Calculated properties

Compound; Space group; Case; Functional; Result; observed
Rh3Pt5; I4/mmm; Zn_{Pt} defect (next to 8 Pt and 4 Rh), 5% Zn substitution; r2SCAN meta-GGA; "cell length a 5.495 Å; c 7.755 Å; mean dopant–neighbour distance over the 12 closest atoms 2.716 Å; ΔV_atom/V_atom -0.451 %"; -
ZrNiAl; P-62m; -; r2SCAN meta-GGA; "cell length a 6.875 Å; c 3.479 Å"; a = 6.915 Å (X-ray diffraction)